Ba2RuSnO6 (space group P4/mmm) by GGA-PBEsol => ρ 7.398 g/cc, mean NN distance 2.174 Å, cell parameter a 4.012 Å, c 8.234 Å, mean distance between the ruthenium site and the 6 closest atoms 2.011 Å
Pd2SiGe2 (space group Cm) by GGA-PBEsol => ρ 7.392 g/cc, mean NN distance 2.428 Å, cell parameter a 17.70 Å, length of lattice vector b 3.993 Å, c 4.912 Å, β angle of the conventional unit cell 91.43 deg
Ti4SSe7 (space group P3m1) by rVV10 => ρ 4.862 g/cc, mean NN distance 2.559 Å, cell parameter a 3.561 Å, c 24.15 Å, mean distance between the titanium site and the 6 closest atoms 2.566 Å
MgGa3 (space group Pm-3m) by r²SCAN (remark: doubtful: two programs disagree under PBEsol) => ρ 5.493 g/cc
PtAl5 (space group P-3m1) by r²SCAN => ρ 5.815 g/cc, mean NN distance 2.712 Å, cell parameter a 2.881 Å, c 13.11 Å, mean distance between the platinum site and the 12 closest atoms 2.746 Å
RbZnSb (space group F-43m) by r²SCAN => ρ 4.877 g/cc, mean NN distance 3.112 Å, cell parameter a 7.187 Å, mean distance between the rubidium site and the 4 closest atoms 3.112 Å
Mg2SnSe4 (space group I-42m) by r²SCAN => ρ 3.955 g/cc, mean NN distance 2.553 Å, cell parameter a 6.061 Å, c 11.05 Å, mean distance between the tin site and the 4 closest atoms 2.541 Å
BaHgF4 (space group P4/mmm) by HSE => ρ 6.742 g/cc, mean NN distance 2.500 Å, cell parameter a 4.141 Å, c 5.944 Å, mean distance between the barium site and the 8 closest atoms 2.628 Å
Bi3SbO2S4 (space group Cm) by r²SCAN => ρ 6.625 g/cc, mean NN distance 2.395 Å, cell parameter a 15.27 Å, length of lattice vector b 3.919 Å, c 7.615 Å, β angle of the conventional unit cell 90.37 deg
ordered Ga0.25In0.75P (space group Pmn2_1) by r²SCAN => ρ 4.603 g/cc, mean NN distance 2.436 Å, cell parameter a 8.173 Å, length of lattice vector b 7.072 Å, c 6.717 Å, mean distance between the phosphorus site and the 4 closest atoms 2.509 Å
Li2MgI4 (space group Cmmm) by r²SCAN => ρ 4.171 g/cc, mean NN distance 2.955 Å, cell parameter a 8.553 Å, length of lattice vector b 12.04 Å, c 4.220 Å, mean distance between the magnesium site and the 6 closest atoms 2.938 Å
BiIn (space group P4/mmm) by GGA-PBEsol => ρ 9.358 g/cc, mean NN distance 3.331 Å, cell parameter a 3.331 Å, c 5.178 Å, mean distance between the bismuth site and the 10 closest atoms 3.433 Å
RhPd3 (space group I4/mmm) by r²SCAN => ρ 11.87 g/cc, mean NN distance 2.738 Å, cell parameter a 3.873 Å, c 7.874 Å, mean distance between the palladium site and the 12 closest atoms 2.754 Å
La2TaNb3Ru4 (space group C222) by r²SCAN => ρ 9.083 g/cc, mean NN distance 2.740 Å, cell parameter a 6.239 Å, length of lattice vector b 10.73 Å, c 6.238 Å, mean distance between the ruthenium site and the 5 closest atoms 2.601 Å
CuZnGe (space group F-43m) by r²SCAN => ρ 7.179 g/cc, mean NN distance 2.474 Å, cell parameter a 5.713 Å, mean distance between the copper site and the 8 closest atoms 2.474 Å
Ba2Sr2In3GaAl4 (space group I4mm) by r²SCAN => ρ 4.604 g/cc, mean NN distance 3.008 Å, cell parameter a 6.610 Å, c 16.05 Å, average distance between Ga and its 4 nearest neighbours 2.741 Å, average distance between In and its 4 nearest neighbours 2.902 Å
Cd4Br5Cl3 (space group Pm) by r2SCAN+D3(BJ) => ρ 4.803 g/cc, mean NN distance 2.706 Å, cell parameter a 6.797 Å, length of lattice vector b 3.937 Å, c 12.52 Å, β angle of the conventional unit cell 99.58 deg
RbC2O2 (space group C2/m) by GGA-PBEsol => ρ 2.820 g/cc, mean NN distance 1.570 Å, cell parameter a 11.06 Å, length of lattice vector b 6.864 Å, c 4.389 Å, β angle of the conventional unit cell 90.55 deg; vs experiment: a = 10.791, b = 6.849, c = 4.452 Å (295 K, X-ray powder diffraction, on the paper's own axes)
Sr2MgAlIn2 (space group Cm) by r²SCAN => ρ 4.368 g/cc, mean NN distance 3.052 Å, cell parameter a 11.74 Å, length of lattice vector b 4.953 Å, c 8.156 Å, β angle of the conventional unit cell 133.0 deg
NiSn2 (space group Pnnm) by r²SCAN => ρ 7.837 g/cc, mean NN distance 2.541 Å, cell parameter a 5.726 Å, length of lattice vector b 6.320 Å, c 3.468 Å, mean distance between the nickel site and the 6 closest atoms 2.544 Å
SbNO (space group P-4) by r²SCAN => ρ 4.375 g/cc, mean NN distance 1.920 Å, cell parameter a 5.718 Å, mean distance between the antimony site and the 4 closest atoms 1.949 Å
K2Li2ThO4 (space group C2/m) by r²SCAN => ρ 4.492 g/cc, mean NN distance 2.174 Å, cell parameter a 12.19 Å, length of lattice vector b 3.634 Å, c 8.729 Å, β angle of the conventional unit cell 132.1 deg
PdNiInSn (space group F-43m) by GGA-PBEsol => ρ 10.04 g/cc, mean NN distance 2.776 Å, cell parameter a 6.412 Å, mean distance between the indium site and the 12 closest atoms 2.920 Å
Sr4Mg2SbAs3 (space group Cm) by r²SCAN => ρ 4.093 g/cc, mean NN distance 2.876 Å, cell parameter a 16.96 Å, length of lattice vector b 4.506 Å, c 7.916 Å, β angle of the conventional unit cell 90.63 deg
Ca2AlNbO6 (space group I4/m) by GGA-PBEsol => ρ 4.464 g/cc, mean NN distance 2.008 Å, cell parameter a 5.345 Å, c 7.711 Å, mean distance between the calcium site and the 12 closest atoms 2.702 Å
antiperovskite Y3TlC (space group Pm-3m) by GGA-PBEsol => ρ 6.986 g/cc, mean NN distance 2.632 Å, cell parameter a 4.861 Å, mean distance between the yttrium site and the 2 closest atoms 2.430 Å
MoCd4 (space group Im-3m) by r²SCAN => ρ 6.594 g/cc, mean NN distance 2.815 Å, cell parameter a 6.501 Å, mean distance between the cadmium site and the 2 closest atoms 2.815 Å
CaSc3N (space group Pm-3m) by r²SCAN => ρ 3.061 g/cc, mean NN distance 2.534 Å, cell parameter a 4.680 Å, mean distance between the calcium site and the 12 closest atoms 3.309 Å
Sr2RuAlO6 (space group Fm-3m), +0.5% biaxial strain in the (001) plane by HSE (remark: not the ground state) => ρ 5.823 g/cc, mean NN distance 2.073 Å, minimum distance from Al to its nearest neighbors 1.896 Å, longest Al bond length in the first coordination shell 1.920 Å, lattice strain Δd/d0 of the (001) planes -0.381 %
BaBiPO6 (space group P312) by r²SCAN => ρ 5.970 g/cc, mean NN distance 1.881 Å, cell parameter a 5.150 Å, c 5.731 Å, mean distance between the phosphorus site and the 6 closest atoms 1.733 Å
Ti6ZnSi (space group P-6m2) by r²SCAN => ρ 5.025 g/cc, mean NN distance 2.748 Å, cell parameter a 5.638 Å, c 4.569 Å, mean distance between the zinc site and the 12 closest atoms 2.804 Å
HfMgB4 (space group P6/mmm), 2 + 2 superlattice by GGA-PBEsol => ρ 7.029 g/cc, mean NN distance 2.023 Å, cell parameter a 3.099 Å, c 13.98 Å, average distance between Mg and its 12 nearest neighbours 2.518 Å, average distance between Hf and its 12 nearest neighbours 2.484 Å